Calculated properties

[SOGGA] Ta-Ti-Mo compound TaTiMo₁₀ (P-1): mean density of states in a window of roughly ±0.4 eV centred on EF = 0.546 states/eV per atom
[revPBE0] AlScIn₂N₄ (aluminum scandium indium nitride) (Cmmm): computed Eg = 2.85 eV
[r2SCAN] Mo₃WO₁₂ (molybdenum tungsten oxide) (Pm): E_form = -2.12 eV per atom
[SCAN+rVV10] Nb2ZnC (P63/mmc), +1% biaxial strain in the (10-10) plane: mean density of states in a window of roughly ±0.2 eV centred on EF = 0.329 states/eV per atom
[PBEsol] Ti-Ru-Rh-Al compound TiRuRhAl (F-43m): Poisson's ratio (Hill) = 0.263, polycrystalline longitudinal elastic wave velocity vl = 6.864 km/s, transverse elastic wave velocity in the polycrystal = 3.892 km/s, Debye temperature from elastic wave velocities = 539.2 K
[HSE06] AsCd₂Cl (I-42d): computed smallest direct gap = 1.478 eV
[RS-DDH] beta-O₃Te: computed Eg = 3.25 eV [experiment: band gap = 3.25 eV (VF3-type rhombohedral (phase I, beta-O3Te), powder)]
[PET-MAD-S 1.6 (machine-learned potential)] CdF₂ (cadmium fluoride) (Pnma): mean atomic volume = 12.0 Å^3/atom [experiment: CdF2 (Fm-3m): volume = 13.03 Å³/atom (diffraction)]
[PET-OMAD-S (machine-learned potential)] AuCu₂Hf₃In₃Pd₃ (Imm2): E_form = -0.50 eV per atom
[PBEsol] Ti-Nb-Cu-Al compound TiNbCu₄Al₂ (Pmm2): Debye temperature from elastic wave velocities = 434.5 K
[PBEsol] GaAs (gallium arsenide) (P6₃/mmc): mean density of states in a window of roughly ±0.2 eV centred on EF = 0.420 states/eV per atom, mean magnitude of the group velocity on the Fermi surface = 8.552 10⁵ m/s, energy relative to zinc blende = 296.7 meV/atom
[vdW-DF-cx] BaO₈S₂Sr (R-3) (remark: without LO-TO splitting): maximum zone-center phonon frequency (no LO-TO splitting) = 1099 1/cm